Calculated properties

DFT-PBE gives the (010) surface of YSc2N3 [Immm] (9.4 Å film) a surface formation energy of 1.0 J/m².
PBE+U predicts that Ba2ZrTiO6 [Fm-3m] has a calculated width of the largest electronic gap close to EF of 2.603 eV and a calculated highest occupied to lowest unoccupied eigenvalue gap of 2.603 eV. Experimentally, Ba2ZrTiO6 (alloy, Pm-3m) has a band gap of 3.3 eV (diffuse reflectance).